PET-OMAD-S (machine-learned potential) predicts that hexagonal yttrium niobium nitride YNbN2 (P6_3/mmc) ((0001) plane strained biaxially by +1.5%) has a lowest optical phonon at the zone centre (negative if imaginary) of 116.3 cm⁻¹. DFT (PBEsol) gives CaNbO3 (R-3c) a density of states within about 0.4 eV of the Fermi level of 0.327 states/eV per atom and a highest zone-centre vibration of the computed cell of 726.0 cm⁻¹. DD-RSH-CAM gives rhombohedral cadmium zinc selenide CdZn3Se4 (R3m) ((11-20) plane strained biaxially by -1.2%) a calculated smallest direct gap of 2.160 eV. When CdZn3Se4 (alloy, F-43m) is measured, the band gap is 2.46 eV (film, 15 K, photoluminescence). B1WC predicts that monoclinic strontium tantalum niobium oxide Sr2TaNbO7 (Cm) (-4.5% biaxial strain in (001), no Poisson relaxation) has a calculated band gap of 5.7 eV. DFT (PBEsol) gives orthorhombic As4 Ca1 P2 Sr5 (Amm2) a transverse speed of sound in a polycrystal of 2.578 km/s and an elastic Debye temperature of 279.8 K. r2SCAN meta-GGA gives triclinic Ba2 Br5 Cl1 In1 Tl1 (P1) a density of 4.072 g/cm³, a mean distance to the nearest neighbour of 3.167 Å, a lattice constant a of 8.311 Å, a lattice constant b of 8.333 Å, a lattice constant c of 8.356 Å and a mean distance from the Ba site to its 6 nearest neighbours of 3.199 Å. r2SCAN-L gives gamma'-molybdenum monocarbide a density of states within about 0.2 eV of the Fermi level of 0.365 states/eV per atom. PET-OMat-S (machine-learned potential) predicts that rhombohedral Se3 Te1 Zn4 (R3m) (remark: without LO-TO splitting) has a top optical phonon of 223 cm-1. DFT (PBEsol) gives tetragonal intermetallic Ru2Rh4In5Ga (I4mm) (uniaxially strained by +1% along [110]) a lowest optical phonon at the zone centre (negative if imaginary) of 70.71 cm⁻¹. BLYP predicts that cubic tantalum iridium silicide TaIrSi (F-43m) (-2.25% biaxial strain in (001), no Poisson relaxation) has an energy relative to the unstrained cell of 26.61 meV/atom and a mean in-plane stress, positive in tension of -10.95 GPa. DFT-LDA gives zinc blende cadmium selenide (F-43m) (uniaxially strained by +3% along [110]) a calculated smallest direct gap of 0.288 eV. In experiments on unstrained CdSe (zincblende, F-43m), the band gap is 1.67 eV. HSEsol predicts that NiSiO3 (R-3) has a lowest optical phonon at the zone centre (negative if imaginary) of 213.8 cm⁻¹. r2SCAN meta-GGA predicts that orthorhombic Al1 As3 Ga3 P1 (Pmm2) has a lattice constant a of 3.973 Å, a lattice constant b of 7.949 Å, a lattice constant c of 5.610 Å, a density of 4.610 g/cm³, a mean distance to the nearest neighbour of 2.413 Å and a shortest distance from Al to its first shell of neighbours of 2.390 Å. rev-vdW-DF2 predicts that L21 Ru2MnGa (remark: not the ground state; without LO-TO splitting) has a top optical phonon of 239 cm-1. MS-B86bl predicts that Mg3Sc4Hf (P4/mmm) has a volume of 24 Å³/atom. r2SCAN meta-GGA predicts that Cd2ZnSTe2 (I-4m2) has a density of 5.410 g/cm³, a mean distance to the nearest neighbour of 2.617 Å, a lattice constant a of 4.374 Å, a lattice constant c of 18.52 Å and a mean distance from the Zn site to its 4 nearest neighbours of 2.650 Å. Stillinger-Weber (force field) predicts that tetragonal cadmium mercury zinc selenide CdHgZn2Se4 (I-4) has a bulk modulus of 59 GPa. r2SCAN meta-GGA predicts that PNO (P32) (remark: without LO-TO splitting) has a top optical phonon of 1340 cm-1. HISS predicts that trigonal cadmium zinc selenide Cd3ZnSe4 (P3m1) has a volume of 27 Å³/atom. DFT (PBEsol) gives hexagonal intermetallic YZrCu2In2 (P-6m2) (remark: without LO-TO splitting) a top optical phonon of 206 cm-1. r2SCAN meta-GGA predicts that trigonal As1 In3 P2 (P-3m1) has a resistivity from phonons at 300 K (in the basal plane) of 44.26 μΩ cm, a resistivity from phonons at 300 K (along c) of 45.88 μΩ cm, an electron-phonon coupling constant λ of 1.087 and an electrons' mean free path at 300 K of 2.852 nm. SCAN+rVV10 predicts that orthorhombic Al3 C2 Ga1 O2 (Fmm2) (uniaxially strained by +1.6% along [010]) has a volume of 11 Å³/atom. HSE06 hybrid DFT gives WRuIrRh (Pmmm) a calculated band gap of 0.0 eV. HSE06 hybrid DFT predicts that LaLuO3 (P63/mmc) (on the lattice of LaScO3) has a calculated smallest direct gap of 4.959 eV. Experimentally, LaLuO3 (Pnma) has an optical gap of 5.6 eV (at an unstated temperature, on a single crystal). r2SCAN meta-GGA predicts that rhombohedral Ge3 Si1 (R3m) ((0001) plane strained biaxially by +2%) has a volume of 23 Å³/atom. PET-OMat-S (machine-learned potential) gives monoclinic indium aluminum antimonide InAl3Sb4 (Cm) (remark: without LO-TO splitting) a top optical phonon of 303 cm-1. r2SCAN meta-GGA gives monoclinic tin silicide SnSi3 (Cm) (remark: without LO-TO splitting) a top optical phonon of 489 cm-1. r2SCAN meta-GGA gives Ga2Te3 (I41md) (+1.5% biaxial strain in the (001) plane, other dimensions held) an energy relative to the unstrained cell of 3.086 meV/atom and a mean in-plane stress, positive in tension of 0.892 GPa. vdW-DF2 gives orthorhombic indium monosulfide (InS) (Pnnm) a calculated smallest direct gap of 1.290 eV. As measured, it has a smallest direct gap of 2.58 eV (orthorhombic, single crystal, 10 K, optical absorption). HSE06 hybrid DFT predicts that hexagonal cadmium magnesium oxide CdMgO2 (P6_3/mmc) has a mean electron mass of 0.21 m_e. DFT (PBEsol) gives trigonal beryllium zinc sulfide BeZnS2 (P3m1) (uniaxially strained by -1% along [1-100]) an energy relative to the unstrained cell of 0.712 meV/atom and a uniaxial stress, positive in tension of -1.160 GPa. optB86b-vdW predicts that orthorhombic Al1 Ga2 N1 Sb2 (Imm2) has a calculated band gap of 0.0 eV.